Calculated properties

With DFT (r2SCAN), we obtain for GaY3O6 [#36] (at 12 gigapascals) a volume of 12.4 Å³/atom.
With hybrid DFT (HSE06), we obtain for PbCuPtMg [#216] a volume of 17.7 Å³/atom.
With PET-OMat-S (machine-learned potential), we obtain for half-Heusler LiZnAs [F-43m] (at 1.5 GPa) a volume of 17.2 Å³/atom.
With DFT (r2SCAN), we obtain for MgCN2 [#166] ((11-20) biaxial strain, ε = -0.5%) a volume of 10.7 Å³/atom.
With optPBE-vdW, we obtain for CuPdLa2Ge2 [#187] a volume of 23.1 Å³/atom.
With PET-MAD-S 1.6 (machine-learned potential), we obtain for Sr3SSe2 [#164] (uniaxial strain ∥ [1-100]: -0.5%) a volume of 29.6 Å³/atom.
Calculations on HfNbO4 [I-4m2] (at 12 GPa) with DFT (r2SCAN) yield a volume of 12.7 Å³/atom.
With vdW-DF3-opt2, we obtain for Cd4SSeTe2 [Cm] a volume of 31.1 Å³/atom.
With rigid-ion Morse (force field), we obtain for Ruddlesden-Popper ZrBa2O4 (uniaxial strain ∥ [100]: -1%) a volume of 16.9 Å³/atom. As measured, unstrained ZrBa2O4 (I4/mmm) has a volume of 17.16 Å³/atom (diffraction).
Calculations on H2AlCl5 [#1] with rVV10 yield a volume of 22.5 Å³/atom.
Calculations on GaAl6As7 [R3m] with DFT-PBEsol yield a volume of 22.8 Å³/atom.
With PBEsol+D3(BJ), we obtain for BeCdSSe [#156] a volume of 20.0 Å³/atom.
Calculations on Pb2Cu2ScCa [#164] with hybrid DFT (HSE06) yield a volume of 22.4 Å³/atom.
Calculations on Zn2CdS2Se [#44] with Stillinger-Weber (force field) yield a volume of 22.4 Å³/atom.
Calculations on AlSc5N6 [#10] with MACE-MPA-0 (machine-learned potential) yield a volume of 11.0 Å³/atom.
With vdW-DF2, we obtain for Ga4CO4 [#36] a volume of 14.8 Å³/atom.